{"compound": "monoclinic Sn2Mg2P3As", "space_group": "C2", "system": "+2.25% biaxial strain parallel to (001), zero out-of-plane strain", "method": "GGA-PBEsol", "remark": "without LO-TO splitting", "highest Γ-point phonon frequency [cm-1]": 330}
{"compound": "tetragonal IrTi4", "space_group": "I4/m", "method": "HSE", "formation enthalpy [eV atom⁻¹]": -0.49}
{"compound": "Ca4As2BrI", "space_group": "R-3m", "method": "SevenNet-0 (machine-learned potential)", "average volume per atom [Å^3/atom]": 30.3}
{"compound": "pyrochlore scandium disilicate", "space_group": "Fd-3m", "system": "under 2 GPa pressure", "method": "HSE", "average volume per atom [Å^3/atom]": 9.0, "expt.": "Sc2Si2O7 (C2/m) at ambient pressure: volume = 11.47 Å³/atom (diffraction)"}
{"compound": "orthorhombic InAgNiAu", "space_group": "F222", "method": "PBEsol+DMFT", "largest long-lived d-shell local moment in the paramagnetic state [μB]": 0.150, "max. instantaneous d moment [μB]": 0.959, "quasiparticle mass enhancement": 1.427}
{"compound": "rhombohedral Hg5Mg2S7", "space_group": "R3m", "system": "under +4.5% shear between [0001] and [1-100]", "method": "PET-OMAD-S (machine-learned potential)", "energy relative to the unstrained structure [meV per atom]": 2.036, "τ [GPa]": 0.600}
{"compound": "FeCo2Mg4", "space_group": "I4/mmm", "method": "r²SCAN", "remark": "doubtful: it relaxed to a cell whose proportions differ from the given one's by over 8%", "N(E) within ~0.2 eV of E_F [states/eV per atom]": 0.308, "spin polarization near the Fermi level [%]": -6.30, "modulus of rigidity (Hill average) [GPa]": 39.25, "aggregate Young's modulus Y (VRH) [GPa]": 97.89, "elastic stiffness constant C11 [GPa]": 116.4, "elastic stiffness constant C12 [GPa]": 21.11}
{"compound": "orthorhombic TiHfAl4O10", "space_group": "Amm2", "method": "r2SCAN+D3(BJ)-ATM", "average volume per atom [Å^3/atom]": 10.5}
{"compound": "cubic Fe3Ge", "space_group": "Pm-3n", "method": "AM05", "net magnetization [μB per atom]": 1.78, "expt.": "Fe3Ge (Ni3Sn type, P63/mmc): saturation moment per atom = 1.43 μB"}
{"compound": "cubic Zn4OTe3", "space_group": "P-43m", "method": "r²SCAN", "formation enthalpy [eV atom⁻¹]": -0.62}
{"compound": "cubic RhAgCdH6", "space_group": "F-43m", "method": "r²SCAN", "lowest zone-centre optic mode frequency (negative when imaginary) [cm-1]": -413.7, "average high-frequency dielectric constant": 6.054, "isotropically averaged refractive index n(λ → ∞)": 2.461, "birefringence Δn (n_e − n_o)": 0.000}
{"compound": "rhombohedral ZnBe3S2Se2", "space_group": "R3m", "system": "-4.5% biaxial strain parallel to (0001), zero out-of-plane strain", "method": "r²SCAN", "calculated band gap [eV]": 1.51}
{"compound": "MgNiPtZn", "space_group": "F-43m", "method": "N12-SX", "calculated band gap [eV]": 0.00}
{"compound": "trigonal SrBa2S3", "space_group": "P-3m1", "method": "GW (G₀W₀@PBE)", "calculated direct gap E_g,dir [eV]": 3.889}
{"compound": "hexagonal LiICl2", "space_group": "P63/mmc", "method": "PBEsol+D3(BJ)", "average volume per atom [Å^3/atom]": 25.0}
{"compound": "monoclinic AgNCO", "space_group": "P21/m", "system": "-1% (001) biaxial strain", "method": "r2SCAN+D3(BJ)", "energy relative to the unstrained structure [meV per atom]": 0.279, "mean biaxial stress (tension positive) [GPa]": -0.321}
{"compound": "MgGa2SiO6", "space_group": "R3", "method": "WC", "average volume per atom [Å^3/atom]": 9.4}
{"compound": "tetragonal CdMgSi2As4", "space_group": "I-4", "method": "GGA-PBEsol", "harmonic average of the effective mass of holes over crystal directions [mₑ]": 0.198, "modulus of rigidity (Hill average) [GPa]": 29.58, "aggregate Young's modulus Y (VRH) [GPa]": 77.08, "highest zone-center phonon frequency of the computed cell [cm-1]": 386.1, "excess enthalpy over a mechanical mixture of I-42d MgSiAs2 and I-42d CdSiAs2 [meV per atom]": -1.360, "Poisson's ratio (Hill)": 0.303}
{"compound": "ScLiZnAl", "space_group": "F-43m", "method": "GGA-PBEsol", "bulk modulus B [GPa]": 74}
{"compound": "hexagonal AlGaLa", "space_group": "P63/mmc", "method": "PET-OMat-S (machine-learned potential)", "bulk modulus B [GPa]": 63}
{"compound": "orthorhombic W2NbC2N", "space_group": "Amm2", "method": "vdW-DF-cx", "N(E) within ~0.2 eV of E_F [states/eV per atom]": 0.140}
{"compound": "monoclinic ZrSeTe", "space_group": "C2/m", "system": "-0.8% [100] uniaxial strain", "method": "rVV10", "N(E) within ~0.2 eV of E_F [states/eV per atom]": 0.157, "energy relative to the unstrained structure [meV per atom]": 0.194, "uniaxial normal stress (compression negative) [GPa]": -0.277}
{"compound": "tetragonal Ag5Zr", "space_group": "P4/mmm", "method": "EAM (force field)", "remark": "without LO-TO splitting", "highest Γ-point phonon frequency [cm-1]": 191}
{"compound": "rhombohedral Al4Ga3InN8", "space_group": "R3m", "method": "HISS", "calculated band gap [eV]": 3.39}
{"compound": "Sc2Zr3N4", "space_group": "P-3m1", "method": "HSEsol+SOC", "remark": "doubtful", "N(E) within ~0.2 eV of E_F [states/eV per atom]": 0.286}
{"compound": "SnGeTi2O6", "space_group": "Pm", "method": "HSE", "remark": "doubtful: it includes the strain energy of another functional's geometry", "excess enthalpy over a mechanical mixture of P21/m SnTiO3 and P21/m GeTiO3 [meV per atom]": 5.170}
{"compound": "SnPtS2Te2", "space_group": "P3m1", "method": "r2SCAN+SOC", "N(E) within ~0.2 eV of E_F [states/eV per atom]": 0.335}
{"compound": "Al4Se5S", "space_group": "P1", "method": "HSE", "calculated band gap [eV]": 2.93}
{"compound": "Al3PAs2", "space_group": "I-4m2", "system": "at 3 GPa", "method": "r²SCAN", "remark": "doubtful: two programs disagree under PBEsol", "c-axis κ_lat at 300 K [W/m·K]": 50.64}
{"compound": "rhombohedral RhMnF6", "space_group": "R-3", "method": "r2SCAN-L", "remark": "not the ground state", "net magnetization [μB per atom]": 0.50}
{"compound": "trigonal Lu3As2S", "space_group": "P-3m1", "method": "r²SCAN", "volumetric mass density [g/cm³]": 9.012, "average nearest-neighbor distance [Å]": 2.780, "lattice constant a [Å]": 3.955, "c [Å]": 9.614, "average distance from the Lu site to its 6 nearest neighbors [Å]": 2.790}
{"compound": "tetragonal GeSi2", "space_group": "I41/amd", "method": "GGA-PBEsol", "remark": "doubtful: two programs disagree under PBEsol", "c-axis κ_lat at 300 K [W/m·K]": 44.00}